{"formula": "monoclinic TaNb₅ intermetallic", "sg": "P2/m", "case": "constrained to the TaW₅ lattice", "xc": "PW91", "density of states within about 0.2 eV of the Fermi level [states/eV per atom]": 1.336}
{"formula": "trigonal PtGeSb₂Te₅", "sg": "P3m1", "case": "biaxially strained by +0.75% in the (0001) plane", "xc": "rev-vdW-DF2", "volume [Å³ per atom]": 28}
{"formula": "zinc-blende GaP", "sg": "F4̄3m", "case": "biaxially strained by -1% in the (110) plane", "xc": "GGA-PBEsol", "mean electron effective mass [electron masses]": 0.34, "expt.": "GaP (F-43m): electron mass 0.25 m_e (n-type, cyclotron mass, B along [100], pulsed-field cyclotron resonance)"}
{"formula": "orthorhombic Ba₂AuSbS₄", "sg": "Pmmm", "case": "at 1.5 GPa", "xc": "vdW-DF-cx", "calculated band gap [eV]": 0.0}
{"formula": "tetragonal CsRbSnBr₂Cl₄", "sg": "I4̄m2", "case": "shear strain of +4.5% between the [100] and [001] directions", "xc": "GLLB-SC", "remark": "doubtful", "hole mass (harmonic mean over directions) [m_e]": 1.822}
{"formula": "ZnGeCl6", "case": "sheet", "xc": "HSE06@PBE", "ionization potential [eV]": 8.7}
{"formula": "α-BiB3O6", "sg": "C2", "case": "+2.25% biaxial strain in the (100) plane, other dimensions held", "xc": "GGA-PBE", "remark": "without LO-TO splitting", "highest zone-center phonon frequency [cm⁻¹]": 1414, "expt.": "unstrained BiB3O6 (C2): highest zone-centre phonon 1484 cm⁻¹ (single crystal, 300 K, polarized infrared reflectivity)"}
{"formula": "MnBr2", "case": "sheet, +1% biaxial strain in its plane", "xc": "r2SCAN0", "net magnetic moment [μB per atom]": 1.7}